Simulation summary

[GGA-PBEsol] Sr₂Zn₃Ga₄Si (P4̄m2, No. 115), (001) in-plane biaxial strain of -1.6%: cell volume per atom = 19.2 Å³/atom
[PET-OMAD-S (machine-learned potential)] Zn₃Pb₅S₈ (Pm, No. 6): cell volume per atom = 25.9 Å³/atom
[r²SCAN] Hg₅Se₃Te₂ (Imm2, No. 44), P = 1 GPa: longest Hg–neighbour distance in the first coordination sphere = 2.853 angstrom, volumetric strain = -2.111 %
[r²SCAN] Sc₂AsS (R3̄m, No. 166): E_form = -1.90 eV per atom
[GGA-PBEsol] CdZnS₂ (P4/mmm, No. 123): elastic modulus C13 = 62.82 GPa, elastic modulus C33 = 145.5 GPa, elastic modulus C44 = 40.77 GPa, ν (Hill average) = 0.303, polycrystalline P-wave velocity = 5.095 km s⁻¹, aggregate shear-wave velocity VS = 2.707 km s⁻¹
[r²SCAN+D3(BJ)] C₂₄H₁₂Cl₄N₄O₂S₈ (P1̄, No. 2), P = 2 GPa: cell parameter a = 3.549 angstrom, unit-cell parameter b = 11.60 angstrom, lattice constant c = 15.47 angstrom, volumetric mass density = 2.101 g/cm3, average nearest-neighbour interatomic distance = 1.303 angstrom, shortest O–X distance (X in the first shell) = 1.254 angstrom [observed: C24H12Cl4N4O2S8 (P-1): a = 3.757, b = 12.243, c = 15.804 Å (293.1 K, X-ray diffraction, on the paper's own axes)]
[r²SCAN] SrSnSe₂ (Pmc2₁, No. 26): cell volume per atom = 30.2 Å³/atom
[PET-MAD-S 1.6 (machine-learned potential)] BaScTe2F (P4/mmm): cell volume per atom = 28.6 Å³/atom
[PBEsol+DMFT] Ni₃Ga₂Se₂ (R3̄m, No. 166): calculated Eg = 0.00 eV
[HSE06+BSE] Na2CdBr4 (Cmmm): lowest direct exciton binding energy = 0.810 eV, optical reflectivity at a wavelength of 589 nm = 10.89 %, refractive index n (λ = 589 nm) = 1.985
[HSE] Ti₂Ge (I4/mcm, No. 140): elastic modulus C33 = 302.6 GPa, elastic modulus C44 = 96.82 GPa, ν (Hill average) = 0.232, polycrystalline P-wave velocity = 6.861 km s⁻¹, aggregate shear-wave velocity VS = 4.052 km s⁻¹, Debye temperature ΘD from the average sound velocity = 530.8 K
[r²SCAN+SOC] Mg₂PtPd₃ (Cmmm, No. 65), under biaxial strain of +2.25% in the (001) plane, other dimensions fixed: calculated Eg = 0.00 eV